Calculated properties

Formula & Symmetry & System & Theory & Calculated energy band gap [eV] & expt. \\
\hline
gallium nitride & R3m, #160 & - & DD-PBE0 & 3.23 & GaN (phase not stated): band gap 3.4 eV (direct, approximate) \\
B2 InPd & - & uniaxially strained by +2.25% along [111], zero transverse strain & DFT-HSE06 & 0.00 & unstrained InPd (B2, Pm-3m): band gap 0 eV (a metal, no gap) \\
ilmenite-type LiNbO3 & R-3 & +1.5% shear strain between [1-100] and [11-20] & HISS & 6.40 & unstrained LiNbO3 (R3c): band gap 4.0 eV (approximate) \\
MoPt2Cu & P4/mmm & - & HSE12s & 0.00 & - \\
Bi4Mg4Rb3K & I4mm, #107 & - & PBEsol0 & 1.49 & - \\
NiRu2Mo & P4/mmm, #123 & - & PBEsol+SOC & 0.00 & - \\
EuC2 & I4/mmm & - & OFR2 & 0.00 & - \\
SrBe2P2 & I4/mmm & - & DFT-r2SCAN & 1.02 & - \\
magnesium acetylide & P42/mnm, #136 & (001)-plane biaxial strain: -0.5% & DFT-HSE06 & 3.78 & - \\
Hf2RhCu3 & P4mm & - & DFT-HSE06 & 0.00 & - \\
AlGaNP & R3m, #160 & (0001)-plane biaxial strain: -0.5% & DFT-HSE06 & 0.00 & - \\
hafnium oxide & C2/m, #12 & at the lattice parameters of TiO2 & DFT-r2SCAN & 5.49 & HfO2 (phase not stated): band gap 5.6 eV (approximate, gate dielectric) \\
Mn2AlB2 MAB phase & Cmmm & +3% biaxial strain in the (001) plane & HSEsol & 0.00 & unstrained Mn2AlB2 (Cmmm): band gap 0 eV (metallic, no gap) \\
SnSi3 & R3m & - & GW (G0W0 from HSE06) & 0.83 & - \\
Bi2Se3 & P21/m & - & DFT-HSE06 & 1.52 & Bi2Se3 (rhombohedral tetradymite, R-3m): band gap 0.22 eV (10 K, luminescence) \\
Mg2Cd5STe6 & R3m & +1.2% biaxial strain in the (0001) plane & GW (G0W0 from r2SCAN) & 1.43 & - \\
BeBaPH & P3m1, #156 & - & HISS+SOC & 2.35 & - \\
Ga2AsSb & Cm & +3% uniaxial strain along [100], other dimensions held & DFT-HSE06 & 0.48 & unstrained GaAs0.5Sb0.5 (alloy, F-43m): band gap 0.81 eV \\
ZnAg2SiS4 & Pc, #7 & (010)-plane biaxial strain: +3% & DFT-HSE06 & 2.72 & unstrained ZnAg2SiS4 (Pc): optical gap 3.28 eV (at an unstated temperature, by diffuse reflectance spectroscopy) \\
Pb5S4Se & I4/mmm, #139 & - & r2SCAN+SOC & 0.15 & - \\
BaSeO4 & I41/amd & - & GW (G0W0 from HSE06) & 7.53 & - \\
HgKCsF6 & P3m1, #156 & at the lattice parameters of CsRbHgF6 & DFT (LDA) & 0.00 & - \\
LuYSbTe & C2/m, #12 & - & DFT-HSE06 & 0.00 & - \\
B20 NiSi & P213 & -1.2% uniaxial strain along [111] & DFT-HSE06 & 0.00 & unstrained NiSi (Pnma): band gap 0 eV (metallic, no gap) \\
ZnAg2GeTe2Se2 & P1, #1 & - & DFT-HSE06 & 1.06 & - \\
CaAg4Zn2 & I4/mmm & - & DFT-HSE06 & 0.00 & - \\
SnV & P6/mmm, #191 & - & DFT-HSE06 & 0.00 & - \\
strontium metavanadate & C2/m, #12 & - & DFT-r2SCAN & 2.83 & - \\
rhombohedral BaTiO3 & R3m & - & evGW@r2SCAN & 4.83 & BaTiO3 (P4mm): band gap 3.3 eV (n-type) \\
ZnPtSrSi2 & F222, #22 & - & DFT-HSE06 & 0.00 & - \\
magnesium antimonate & P-31m, #162 & - & DFT-HSE06 & 4.36 & MgSb2O6 (P42/mnm): band gap 4.05 eV (powder, UV-vis diffuse reflectance) \\
ZnBeSe2 & I-42d, #122 & - & DFT-PBEsol & 2.51 & - \\